r2SCAN gives antifluorite dipotassium telluride a calculated band gap Eg of 2.6 eV. PBEsol predicts that TiNb2CN2 [P-6m2] has a compression modulus of 298 GPa. PBE predicts that B2 ScAg (uniaxial strain ε = +3% along [001]) has a calculated band gap Eg of 0.0 eV. PBEsol gives L1₂-ordered AgPd3 a N(E) within ~0.4 eV of EF of 0.928 states/eV per atom, a polycrystalline shear modulus in the Voigt-Reuss-Hill approximation of 57.50 GPa, a Hill-averaged Young's modulus of 155.9 GPa, an ω_max(Γ) of the simulation cell of 219.9 1/cm, a Poisson's ratio from the Hill-averaged bulk and shear moduli of 0.356 and an aggregate compressional wave velocity VP of 4.660 km s⁻¹. PBEsol gives CaMg2Sb2 [P-3m1] (at 2 GPa) a lattice parameter a of 4.584 Å, a lattice parameter c of 7.330 Å, a ρ_calc of 4.135 g/cm3, an average nearest-neighbor distance ⟨dNN⟩ of 2.883 Å, a smallest first-neighbour distance of antimony of 2.811 Å and a distance from Sb to its farthest first-shell neighbor of 3.174 Å. In experiments on CaMg2Sb2 (Al2CaSi2 type, P-3m1) at ambient pressure, a = 4.66, c = 7.58 Å (X-ray diffraction) and the density is 3.95 g/cm³ (direct density measurement). TPSS gives NaCl-type calcium monotelluride ((111) biaxial strain, ε = -2%) a ΔE vs. the undeformed cell of 5.953 meV/atom and a mean in-plane normal stress in the tension-positive convention of -1.425 GPa. PBE0 gives c-boron nitride ((001) biaxial strain, ε∥ = +1%, ε⊥ = 0) a calculated direct band gap of 11.09 eV. As measured, BN (hexagonal (h-BN), P63/mmc) has a smallest direct gap of 6.4 eV (film, 300 K, photocurrent spectroscopy). PET-OMAD-S (machine-learned potential) predicts that CsCl-type CsBr [Pm-3m] (at 4 GPa) (remark: without LO-TO splitting) has a maximum zone-center phonon frequency (no LO-TO splitting) of 105 1/cm. Experimentally, CsBr (Pm-3m) at ambient pressure has a highest zone-centre phonon of 76.39 cm⁻¹ (measured phonon dispersion). PBEsol predicts that AlB2-type ZrB2 [P6/mmm] has a volume of 10 A^3/atom. Experimentally, it has a volume of 10.18 Å³/atom (diffraction). PBE gives rock-salt PbSe [Fm-3m] (+2.4% uniaxial strain along [001]) a volume of 30 A^3/atom. In experiments on unstrained PbSe (Fm-3m), the volume is 28.67 Å³/atom (298 K, diffraction). MACE-MPA-0 (machine-learned potential) gives WCSi [I4mm] a formation energy per atom of 0.4 eV atom⁻¹. PET-OMat-S (machine-learned potential) predicts that LiGa2Sn intermetallic [Fm-3m] has a formation energy per atom of -0.1 eV atom⁻¹.